## SrSnNbTiO6 [F-43m]
GGA-PBE results
formation energy: -2.53 eV per atom

## L10 CoPt [P4/mmm], at 1.5 GPa
GGA-PBEsol results
D(E) averaged from about 0.2 eV below to about 0.2 eV above EF: 1.100 states/eV per atom
mean Fermi speed: 3.901 10⁵ m/s
spin polarization near the Fermi level: -61.38 %
largest local magnetic moment (spin contribution): 1.810 μB
orientationally averaged unscreened plasma frequency: 7.103 eV
in-plane Drude plasma frequency: 7.322 eV
experiment: CoPt (P4/mmm): ordered moment 1.7 μB (for Co, on a powder)

## trigonal selenium [No. 154]
revPBE+D3 results
minimum optical phonon frequency ω_min at the Γ point (imaginary modes negative): 109.1 1/cm

## OsSeTe [No. 31]
MACE-MPA-0 (machine-learned potential) results
remark: without LO-TO splitting
highest Γ-point phonon frequency: 228 1/cm